* tetragonal BeZnSe$_{2}$ (P$\bar{4}$m2, no. 115): r2SCAN+D4 calculated band gap E$_{g}$ 3.1 eV
* orthorhombic Cs$_{2}$AgAs (Cmcm, no. 63), +3% isotropic strain within the (001) plane: r2SCAN calculated band gap E$_{g}$ 1.3 eV
* La3NOS2 (C2/m): r2SCAN calculated band gap E$_{g}$ 2.3 eV
* orthorhombic MnO$_{2}$ (Pnnm, no. 58), under an applied pressure of 4.5 GPa: AM05 calculated band gap E$_{g}$ 0.0 eV [measured: MnO2 (β, P42/mnm) at ambient pressure: band gap = 0.26 eV]
* monoclinic Ag$_{2}$GeS$_{3}$ (Cc, no. 9): MGGAC calculated band gap E$_{g}$ 1.4 eV [measured: Ag2GeS3 (Cmc21): band gap = 1.98 eV (optical absorption edge)]
* tetragonal Ti$_{3}$Nb$_{2}$Pd (P4/mmm, no. 123): optB86b-vdW calculated band gap E$_{g}$ 0.0 eV
* rhombohedral La$_{6}$IrO$_{12}$ (R$\bar{3}$, no. 148): r2SCANh calculated band gap E$_{g}$ 2.0 eV
* hexagonal CaAgSb (P6$_{3}$mc, no. 186): HSE06 calculated band gap E$_{g}$ 0.6 eV
* orthorhombic B$_{4}$PAsSb$_{2}$ (Amm2, no. 38): HSE06 calculated band gap E$_{g}$ 1.3 eV
* cubic MgHfIrAl (F$\bar{4}$3m, no. 216): PBE0 calculated band gap E$_{g}$ 2.2 eV
* scheelite-type CaMoO$_{4}$, +2% biaxial strain in (001), no Poisson relaxation: HSE06 calculated band gap E$_{g}$ 4.9 eV [measured: unstrained CaMoO4 (I41/a): band gap = 3.87 eV (powder, optical band gap)]
* orthorhombic B$_{3}$P$_{2}$Sb (Imm2, no. 44): GLLB-SC calculated band gap E$_{g}$ 0.9 eV
* hexagonal Zr$_{3}$IrCu$_{2}$Zn$_{3}$ (P$\bar{6}$2m, no. 189): HSE06 calculated band gap E$_{g}$ 0.0 eV
* trigonal MoTa$_{2}$V$_{3}$C$_{3}$ (P3m1, no. 156): LDA calculated band gap E$_{g}$ 0.0 eV
* Ba$_2$CdO$_6$W (I4/m), at a pressure of 6 GPa: HSE06 calculated band gap E$_{g}$ 4.7 eV
* monoclinic CsPdBr$_{3}$ (C2/m, no. 12), +4.5% biaxial strain in (100), no Poisson relaxation: M06-SX calculated band gap E$_{g}$ 3.2 eV
* cubic perovskite BaNbO$_{3}$ (Pm$\bar{3}$m, no. 221), under an applied pressure of 10 GPa: rMS-RPBEl calculated band gap E$_{g}$ 0.0 eV
* cubic TiPd$_{2}$In (Fm$\bar{3}$m, no. 225): BEEF-vdW calculated band gap E$_{g}$ 0.0 eV
* PtAg2Cu3 (P-6m2): LDA (VWN) calculated band gap E$_{g}$ 0.0 eV
* tetragonal HfPd$_{2}$Au (I4/mmm, no. 139): HSE06 calculated band gap E$_{g}$ 0.0 eV
* orthorhombic CaLaNi (Cmcm, no. 63): r2SCAN calculated band gap E$_{g}$ 0.0 eV
* CrB-type WB, +1.2% [010] uniaxial strain: LDA calculated band gap E$_{g}$ 0.0 eV [measured: unstrained WB (β, orthorhombic Bf CrB-type, Cmcm): band gap = 0 eV (metallic, no gap)]
* tetragonal YScIn$_{2}$N$_{4}$ (P4/mmm, no. 123), +3.6% biaxial strain in (001), no Poisson relaxation: MS-PBEl calculated band gap E$_{g}$ 0.0 eV
* CuAgSe4O10 (P-1): HLE16 calculated band gap E$_{g}$ 0.0 eV
* rhombohedral Al$_{4}$SiGe$_{3}$O$_{14}$ (R$\bar{3}$m, no. 166): HSE06 calculated band gap E$_{g}$ 4.5 eV
* trigonal MgCdSSe (P3m1, no. 156): evGW0@r2SCAN calculated band gap E$_{g}$ 2.6 eV
* cubic Mg$_{3}$GeN (Pm$\bar{3}$m, no. 221): HSEsol calculated band gap E$_{g}$ 0.0 eV
* monoclinic ScAlO$_{3}$ (P2$_{1}$/m, no. 11), +1.5% isotropic strain within the (100) plane: AM05 calculated band gap E$_{g}$ 4.8 eV
* rhombohedral AlRhF$_{6}$ (R$\bar{3}$, no. 148), +3% [1$\bar{1}$00] uniaxial strain: HSE06 calculated band gap E$_{g}$ 4.3 eV
* orthorhombic Y$_{2}$HfO$_{5}$ (Cmcm, no. 63): HSEsol+SOC calculated band gap E$_{g}$ 5.7 eV
* monoclinic CsH$_{2}$N (Cm, no. 8): r2SCAN calculated band gap E$_{g}$ 2.4 eV
* trigonal WV$_{3}$N$_{4}$ (P3m1, no. 156): HSE06 calculated band gap E$_{g}$ 0.0 eV